Computed values

Calculations on Ti₅CN₄ in P-6m2 with MACE-MPA-0 (machine-learned potential) yield a Hill shear modulus of 98.51 GPa, a Young's modulus E in the Hill approximation of 264.7 GPa, an elastic stiffness c11 of 526.1 GPa, an elastic stiffness c12 of 181.1 GPa, an elastic stiffness c13 of 117.3 GPa and an elastic stiffness c33 of 652.6 GPa. In experiments on Ti5CN4 (alloy, Fm-3m), the Young's modulus is 451 GPa (298 K, sound velocity).